Calculated properties

ZnInPSe (R3m, #160)
functional: DFT-r2SCAN
volume: 24 Å³ per atom

Ca5Pt3 (I4/mcm, #140)
functional: DFT-r2SCAN
volume: 24 Å³ per atom

MgCd4S5 (I-4, #82)
functional: HSE06+D3
volume: 24 Å³ per atom

TmVO4 (I41/amd)
functional: DFT-r2SCAN
volume: 13 Å³ per atom
observed: volume 12.66 Å³/atom (diffraction)

Ba4In6O13 (Iba2, #45)
functional: HSEsol
volume: 15 Å³ per atom
observed: volume 15.51 Å³/atom (diffraction)

Zn3BeS4 (R3m, #160)
functional: DFT-HSE06
volume: 19 Å³ per atom

LaGe (Cmcm)
functional: DFT-r2SCAN
volume: 27 Å³ per atom
observed: volume 26.46 Å³/atom (diffraction)

Sm3CuGeS7 (P63)
functional: r²SCANh
volume: 21 Å³ per atom

tetragonal BaTiO3
functional: DFT-HSE06
volume: 13 Å³ per atom
observed: volume 12.85 Å³/atom (diffraction)

Sc5Si4 (Cmce)
functional: DFT-r2SCAN
volume: 19 Å³ per atom

BaTeO3 (P2_1/m, #11)
functional: DFT-HSE06
volume: 19 Å³ per atom
observed: volume 18.76 Å³/atom (diffraction)

MgTi4O8 (F-43m, #216)
functional: DFT-r2SCAN
volume: 12 Å³ per atom

Sc2Zr2O7 (Fd-3m, #227)
functional: DFT-r2SCAN
volume: 12 Å³ per atom

Fe7Al12 (P-1)
functional: DFT-r2SCAN
volume: 14 Å³ per atom

Co3Ga2Ge (Cmmm)
functional: DFT-r2SCAN
volume: 12 Å³ per atom

SrGa2Se2S2 (Cccm)
functional: r²SCAN+rVV10
volume: 25 Å³ per atom